At the PBEsol level, L12 LaPd3 (Pm-3m) (-1.2% biaxial strain in the (001) plane) shows a ρ_calc of 10.75 g cm⁻³, a mean distance to the closest neighbouring atom of 2.900 Å, a minimum first-shell distance around Pd of 2.900 Å, a maximum distance from Pd to its first-shell neighbors of 2.938 Å and a (001) out-of-plane strain of 1.405 %. According to PBEsol, PtAl (R3̄m) has a ρ_calc of 12.56 g cm⁻³, a mean distance to the closest neighbouring atom of 2.622 Å, a unit cell dimension a of 2.897 Å, a unit-cell parameter c of 12.12 Å and a mean distance d_avg of the 12 nearest atoms from the Al site of 2.760 Å. When PtAl (P213) is measured, the density is 12.8 g/cm³ (X-ray). According to PBEsol, Ni3Si (Pm-3m) has a ρ_calc of 8.174 g cm⁻³, a mean distance to the closest neighbouring atom of 2.448 Å, a unit cell dimension a of 3.462 Å and a mean distance d_avg of the 12 nearest atoms from the Si site of 2.448 Å. In experiments on it, the density is 7.91 g/cm³ (X-ray) and a = 3.506 Å. According to PBEsol, CoAl (P2₁3) has a ρ_calc of 6.078 g cm⁻³, a mean distance to the closest neighbouring atom of 2.359 Å, a unit cell dimension a of 4.545 Å and a mean distance d_avg of the 7 nearest atoms from the Co site of 2.436 Å. Experimentally, CoAl (Pm-3m) has a density of 6.07 g/cm³ (pycnometric). According to PBEsol, CsCl-type YRh has a ρ_calc of 8.224 g cm⁻³, a mean distance to the closest neighbouring atom of 2.930 Å, a unit cell dimension a of 3.383 Å and a mean distance d_avg of the 8 nearest atoms from the Rh site of 2.930 Å. When it is measured, a = 3.41 Å (CsCl type, 298 K). At the PBEsol level, CrMo₃ (Fm3̄m) shows a ρ_calc of 9.823 g cm⁻³, a mean distance to the closest neighbouring atom of 2.652 Å, a unit cell dimension a of 6.125 Å, an average distance between Cr and its 8 nearest neighbours of 2.652 Å and an average distance between Mo and its 8 nearest neighbours of 2.652 Å. At the PBEsol level, CaCl2 (Fm-3m) shows a ρ_calc of 2.529 g cm⁻³, a mean distance to the closest neighbouring atom of 2.871 Å, a unit cell dimension a of 6.631 Å and a mean distance d_avg of the 4 nearest atoms from the Cl site of 2.871 Å. Experimentally, CaCl2 (hydrophilite, Pnnm) has a density of 2.2 g/cm³ (X-ray). At the PBEsol level, Al3N2As (P3m1) shows a ρ_calc of 3.762 g cm⁻³, a mean distance to the closest neighbouring atom of 1.987 Å, a unit cell dimension a of 3.273 Å, a unit-cell parameter c of 8.750 Å and an average distance from the Al site to the atoms in its nearest-neighbour shell of 1.948 Å.